According to r2SCAN, WTiO₄ (001) in P2₁/c (7.5 Å thick layer) has a density of states within about 0.2 eV of the Fermi energy of 0.402 states/eV per atom.
At the PBE level, Mn₂CoZnF₈ in P2/m shows a ΔH_f of -2.13 eV atom⁻¹.
At the PBEsol level, wurtzite copper(I) iodide (101̄0) (10.9 Å thick layer) shows an E_surf of 0.16 J/m².
According to PBEsol, MgCuIn₄S₈ in F4̄3m has a volumetric mass density of 4.472 g cm⁻³, a mean nearest-neighbour distance of 2.435 Å, a lattice constant a of 10.61 Å, an average nearest-neighbor distance around Cu (CN = 4) of 2.318 Å and an average nearest-neighbor distance around Mg (CN = 4) of 2.425 Å.
According to PBEsol, CsCl-type nickel monoaluminide has a density of states within about 0.4 eV of the Fermi energy of 0.442 states/eV per atom.
According to MACE-MPA-0 (machine-learned potential), Ru₂Cu₃Al₅ in C2/m has a mean atomic volume of 13.3 Å3/atom.
At the SevenNet-0 (machine-learned potential) level, Zr₂Ti₂CrN₅ in Immm shows a ΔH_f of -1.43 eV atom⁻¹.
According to r²SCAN+D3(BJ), a thin film exposing the (001) face of AgCuSn (thickness ~13 Å, In replacing the outermost Sn atoms) (remark: doubtful) has a density of states within about 0.2 eV of the Fermi energy of 0.391 states/eV per atom.
According to PBE, Sn replacing P (site 1 of 2) in NbP (niobium phosphide) in Imm2 (1-in-18 doping, with -3% equibiaxial strain parallel to (100)) has an energy of substitution of 3.89 eV.
At the PBE level, rock-salt LiCl in Fm-3m shows a mean atomic volume of 17.0 Å3/atom. Experimentally, LiCl (Fm-3m) has a volume of 17.00 Å³/atom (diffraction).
According to PBEsol, a neutral vacant Si site in ordered Si₀.₅Ge₀.₅ in Iba2 (32-atom simulation cell) has a density of states within about 0.4 eV of the Fermi energy of 0.207 states/eV per atom.
At the PBE level, Ca₂SeSO₆ in Pmn2₁ shows a volumetric mass density of 3.242 g cm⁻³, a mean nearest-neighbour distance of 1.787 Å, a lattice constant a of 8.465 Å, a cell length b of 6.653 Å, a c lattice constant of 5.224 Å and an average nearest-neighbor distance around Se (CN = 3) of 1.734 Å.
At the PBE level, HfTi2N3 in P-3m1 shows a density of states within about 0.4 eV of the Fermi energy of 0.360 states/eV per atom.
According to PET-OMat-S (machine-learned potential), a neutral Ni vacancy in ThCr2Si2-type KNi2Se2 in I4/mmm (25-atom cell, from the pure elements) has an energy of formation of 0.18 eV.
At the PBEsol level, Ti2SeS in P-6m2 shows a mean atomic volume of 15.3 Å3/atom.
According to HSE06@PBE, a neutral vacant Zr site in ordered Hf₀.₇₅Zr₀.₂₅O₂ in P4̄2m (48-atom simulation cell) has a calculated max. energy gap near E_F of 5.792 eV and a calculated HOMO-LUMO gap of 5.792 eV.
According to r2SCAN, Sb replacing Cr in Sr₂CrHfO₆ in Fm3̄m (1 out of 4) has a lattice constant a of 7.978 Å, an average distance from the dopant site to its 6 nearest neighbors of 1.945 Å and a relative change in mean atomic volume of 2.338 %.
At the PBE+D3(BJ) level, BiSbSeTe₂ in P2₁/m shows a calculated HOMO-LUMO gap of 0.073 eV.
According to PBE, sphalerite-type cadmium selenide (110) (4.4 Å thick layer) has a mean nearest-neighbour distance of 2.603 Å, a slab thickness between the outermost nuclei of 2.623 Å and a minimum distance between any two atoms of 2.603 Å.
According to LDA, a nanosheet of Mn₂SbPSe₆ in R3 (1-layer slab) has a density of states within about 0.2 eV of the Fermi energy of 0.462 states/eV per atom, a near-E_F spin polarization of 54.45 % and a largest atomic spin magnetic moment of 3.668 μ_B.
According to PBE, BaSrMnSnO₆ in P3m1 has a directional harmonic mean hole mass ⟨1/m_h*⟩⁻¹ of 3.000 m₀, a highest phonon frequency at q = 0 for the cell used in the calculation of 611.0 cm-1 and a largest atomic spin magnetic moment of 2.735 μ_B.
According to r2SCAN, Ta₃CN₂ (010) in Amm2 (9.0 Å thick layer) has an E_surf of 3.63 J/m².
According to PBE0@PBE, the (100) surface of BPS₄ (boron thiophosphate) in I4̄ (10.6 Å thick layer) has an electron affinity χ of 2.63 eV.
At the PBEsol level, VWGe₂Si₂ in P4/mmm shows a mean atomic volume of 13.8 Å3/atom.
According to PBEsol, alpha-cristobalite silica has a lattice constant a of 5.016 Å, a c lattice constant of 6.979 Å, a volumetric mass density of 2.272 g cm⁻³, a mean nearest-neighbour distance of 1.630 Å and a minimum distance between any two atoms of 1.630 Å. Experiment gives it a = 4.97, c = 6.92 Å (α cristobalite) and a density of 2.3 g/cm³ (low cristobalite, 296 K).
According to PBEsol, ordered WGe₀.₅Si₁.₅ (010) in Amm2 (6.9 Å thick layer) has a workfunction of 4.41 eV.
According to MACE-MPA-0 (machine-learned potential), Tl4Ga4SeSTe6 in Amm2 has a mean atomic volume of 31.6 Å3/atom.
According to PET-OMat-S (machine-learned potential), HfZrTi2O8 in P2 has an alloy formation enthalpy from the P2/c parent compounds ZrTiO₄ and HfTiO₄ of 0.119 meV per atom.
At the PBE level, a thin film exposing the (111) face of PtNi₃ (thickness ~8 Å, Fe replacing the outermost Pt atoms) shows a mean nearest-neighbour distance of 2.498 Å, a distance between the outermost atomic planes of 6.176 Å and a d_NN between a substituted site and the rest of the film of 2.484 Å.
At the LDA level, CoPtSi₄ (101) in P4/mmm (6.4 Å thick layer) (remark: doubtful: it includes the strain energy of another functional's geometry) shows an E_surf of 1.25 J/m².
At the LDA level, InBP₂ (112̄0) in P3m1 (7.3 Å thick layer) (remark: doubtful: it includes the strain energy of another functional's geometry) shows an E_surf of 0.29 J/m².
At the r2SCAN level, a neutral Si vacancy in SiGe3 in P-4m2 (32-atom cell) shows an average nearest-neighbor outward relaxation at the defect site of -0.149 Å and a maximum host-atom displacement Δr_max of 0.164 Å.